[PBEsol+SOC] AgIr2Cu (space group P4/mmm): theoretical band gap = 0.00 eV
[MGGAC] Ti2Pt2GeSi (space group R3m), -3% biaxial strain in the (0001) plane, other dimensions held: theoretical band gap = 1.05 eV
[ωB97X] Ba3SrHf2Se4S4 (space group P1): theoretical band gap = 8.06 eV
[evGW0@r2SCAN] tetragonal silicon(IV) sulfide, biaxial ε∥ = +0.8%, (001) plane: theoretical band gap = 4.88 eV
[HSE] MgZnSSe (space group P-4m2), +3% biaxial strain in the (001) plane, other dimensions held: theoretical band gap = 2.99 eV
[mTASK] TiSi5C6 (space group P3m1): theoretical band gap = 1.59 eV
[BEEF-vdW] Hf₃TaPd₂Si₄ (space group Cm): theoretical band gap = 0.00 eV
[GGA-PBEsol] Ti₂AgAl₃ (space group Cmmm), biaxial ε∥ = +0.75%, (010) plane: theoretical band gap = 0.00 eV
[HSE] Hf2PdIn (space group P4/mmm): theoretical band gap = 0.00 eV
[vdW-DF-C09] Nb₂MoRu (space group Fm3̄m): theoretical band gap = 0.00 eV
[GGA-PBEsol] TiNb₂RuN₂ (space group Imm2): theoretical band gap = 0.00 eV
[GGA-PBEsol] CaCo₂Si₂ (space group I4/mmm), +2% strain applied along the [110] axis: theoretical band gap = 0.00 eV
[r2SCAN+SOC] ScZr₂N₃ (space group C2/m): theoretical band gap = 0.00 eV
[HSE06+D3(BJ)] copper(II) metasilicate (space group Pmma), biaxial ε∥ = -1%, (001) plane (remark: not the ground state): theoretical band gap = 3.81 eV; vs measured: unstrained CuSiO3 (dehydrated dioptase, R-3): band gap 3.52 eV (powder, 300 K, UV-VIS reflectance)
[HSE] FrMnBr3 (space group P63/mmc) (remark: not the ground state): theoretical band gap = 3.94 eV
[GGA-PBEsol] YPdCd₄ (space group F4̄3m), same cell size and shape as YPdAu₄: theoretical band gap = 0.00 eV